r2SCAN+U predicts that CoPuF6 [R-3] has a Co magnetic moment of -2.66 Bohr magnetons and a Pu magnetic moment of 3.51 Bohr magnetons.
r²SCAN predicts that TlCoRhSe3 [P21/m] has a formation enthalpy of -0.41 eV per atom.
r2SCAN+U+rVV10 predicts that Rb$_{2}$NaMnBr$_{6}$ [Fm$\bar{3}$m] has an average atomic basin volume of rubidium from Bader analysis of 30.2 Å^3, an average atomic basin volume of sodium from Bader analysis of 8.6 Å^3, an average atomic basin volume of manganese from Bader analysis of 10.6 Å^3 and an average atomic basin volume of bromine from Bader analysis of 38.2 Å^3.
r2SCAN shifted to the HSE06 gap predicts that KAc$_{2}$NbO$_{6}$ [C2/m] has a static refractive index n(0) of 1.93, a high-frequency dielectric constant of 3.74, a refractive index at a wavelength of 589 nm of 1.97, a birefringence in the long-wavelength limit of 0.023, a Δn(589 nm) of 0.025 and an Abbe value of 38.
r2SCAN with spin–orbit coupling gives C$_{14}$H$_{12}$N$_{4}$ [P$\bar{1}$] a valence-band spin-splitting energy of 0.00 meV, a k-linear spin-splitting coefficient of the valence band of 0.00 eV Å, a conduction band spin-splitting energy of 0.00 meV and a spin-splitting coefficient α for conduction electrons of 0.00 eV Å.
r²SCAN gives Sc$_{3}$Co$_{2}$Ni [P4/mmm] a compression modulus of 106 GPa.
r²SCAN gives FeCu$_{4}$ZnAl$_{2}$ [P4/mmm] a maximum ρλ over the transport axes of 15.5 ×10⁻¹⁶ Ω m² and a spin polarisation of the current of 61 %.
When RuSi (P213) is measured, the band gap is 0.31 eV (activated resistivity). GW (G₀W₀@HSE06) gives FeSi-type RuSi a calculated band-gap energy of 0.60 eV.
r2SCAN+U predicts that Ra$_{6}$PuO$_{8}$ [Fm$\bar{3}$m] has an E$_{VBM}$ − E$_{VBM}$(opposite spin) of 0.86 eV and an E$_{CBM}$(opposite spin) − E$_{CBM}$ of 0.04 eV.
r²SCAN predicts that Pd$_{8}$ZnSb$_{2}$ [Immm] has an atomic volume of 16.3 Å^3/atom.
r²SCAN gives PdP$_{4}$ [P2$_{1}$/c] an elastic constant C$_{44}$ of 48.7 GPa, an elastic constant C$_{55}$ of 51.1 GPa, an elastic constant C$_{66}$ of 27.1 GPa, an elastic constant C$_{15}$ of -13.6 GPa, an elastic constant C$_{25}$ of -4.8 GPa and an elastic constant C$_{35}$ of -19.4 GPa.
r²SCAN gives Y2Pd2Ge [C2/c] an average atomic basin volume of yttrium from Bader analysis of 15.7 Å^3, an average atomic basin volume of palladium from Bader analysis of 23.0 Å^3 and an average atomic basin volume of germanium from Bader analysis of 24.0 Å^3.
r2SCAN+U predicts that Li$_{2}$Mn$_{3}$GaO$_{8}$ [C2/m] has an elastic constant C$_{11}$ of 259 GPa, an elastic constant C$_{12}$ of 81.4 GPa, an elastic constant C$_{13}$ of 77.3 GPa, an elastic constant C$_{22}$ of 282 GPa, an elastic constant C$_{23}$ of 62.9 GPa and an elastic constant C$_{33}$ of 248 GPa.
r²SCAN gives PuRuB4 [Pbam] an abs(m$_{spin}$) on Pu (SOC) of 4.03 Bohr magnetons.
r²SCAN predicts that Na$_{2}$LiAgCl$_{4}$ [Imma] has a conduction-band effective mass along b of 0.41 m₀, an electron effective mass along a of 0.41 m₀ and an electron effective mass along c of 0.42 m₀.
r2SCAN+rVV10 gives MgGaAlTe4 [I-4] an electric field gradient V$_{zz}$ at Mg of 0.30 ×10²¹ V/m², an asymmetry parameter of the electric field gradient at Mg of 0.00, a magnitude of the Mg quadrupole coupling constant of 1.45 MHz, a highest ν$_{NQR}$(Mg) of 0.435 MHz, an electric field gradient V$_{zz}$ at Ga of 0.83 ×10²¹ V/m² and an asymmetry parameter of the electric field gradient at Ga of 0.00.
r2SCAN+rVV10 predicts that CsSrSmCl$_{6}$ [P$\bar{3}$1c] has an energy separation between the two highest valence bands of 0.00 eV.
r2SCAN+U predicts that Cs3UBr2Cl6 [C2/m] has an abs(m$_{spin}$) on U (SOC) of 1.03 Bohr magnetons and a total spin moment (SOC included) of 0.93 μB per formula unit.
r²SCAN predicts that Ir2TiSi [Cmcm] has an abs(m$_{spin}$) on Ti (SOC) of 0.22 Bohr magnetons.
r²SCAN predicts that Tl$_{3}$BiF$_{6}$ [C2/m] has a nearest-neighbour Bi–F distance of 2.26 Å and a nearest-neighbour Tl–F distance of 2.70 Å.
r²SCAN gives NdAuSb [P6$_{3}$/mmc] an electronic DOS at the Fermi energy of 0.047 per eV per atom.
r²SCAN predicts that La$_{2}$Ni$_{3}$PtSb$_{4}$ [P$\bar{4}$m2] has a σ$_{abs}$/V for a small spherical nanoparticle in water at λ = 400–700 nm of 17 μm²/μm³ and a σ$_{abs}$/V for a small spherical nanoparticle in water at λ = 700–1350 nm of 6.8 μm²/μm³.
r²SCAN predicts that NbWRh$_{6}$ [P$\bar{6}$m2] has a real permittivity ε′ at 633 nm of 18 and a dielectric loss factor ε″ at 633 nm wavelength of 43.
r²SCAN predicts that Cr$_{5}$S$_{8}$ [C2/m] has a G-modulus of 45.2 GPa, a Young's modulus of 112 GPa, a Poisson coefficient of 0.23, a ρ$_{calc}$ of 3.80 g cm⁻³, a bulk modulus of 67.7 GPa and a universal elastic anisotropy index of 0.39.
r2SCAN+rVV10 predicts that Cs$_{2}$CaCe$_{2}$Se$_{6}$ [C2/m] has an elastic constant C$_{11}$ of 56.9 GPa, an elastic constant C$_{12}$ of 18.7 GPa, an elastic constant C$_{13}$ of 16.6 GPa, an elastic constant C$_{22}$ of 52.9 GPa, an elastic constant C$_{23}$ of 14.9 GPa and an elastic constant C$_{33}$ of 45.9 GPa.
r²SCAN gives CaVSbO$_{6}$ [P$\bar{3}$1c] an atomic volume of 12.6 Å^3/atom.
r²SCAN predicts that Y$_{6}$Pd$_{13}$Ga$_{4}$ [Im$\bar{3}$m] has an elastic constant C$_{11}$ of 166 GPa, an elastic constant C$_{12}$ of 104 GPa and an elastic constant C$_{44}$ of 58.7 GPa.
Experimentally, LiBiO3 (Pccn) has a band gap of 1.63 eV. r²SCAN gives LiBiO3 [Pccn] a band gap E$_{g}$ neglecting spin-orbit coupling (r2SCAN) of 0.72 eV.
r2SCAN+rVV10 predicts that C$_{10}$H$_{10}$Cl$_{4}$CuN$_{2}$S [P$\bar{1}$] has an atomic volume of 12.2 Å^3/atom.
r²SCAN predicts that CoRh3As4 [Pm] has an elastic constant C$_{46}$ of -2.5 GPa.
HSE gives PbCuMn$_{2}$Cl$_{8}$ [Cmmm] a size of the largest magnetic moment inside any manganese atomic sphere of 4.47 Bohr magnetons and a size of the largest magnetic moment inside any copper atomic sphere of 0.66 Bohr magnetons.
GW (G₀W₀@HSE06) gives GeSb$_{2}$Te$_{4}$ [R3m] a calculated band-gap energy of 0.43 eV.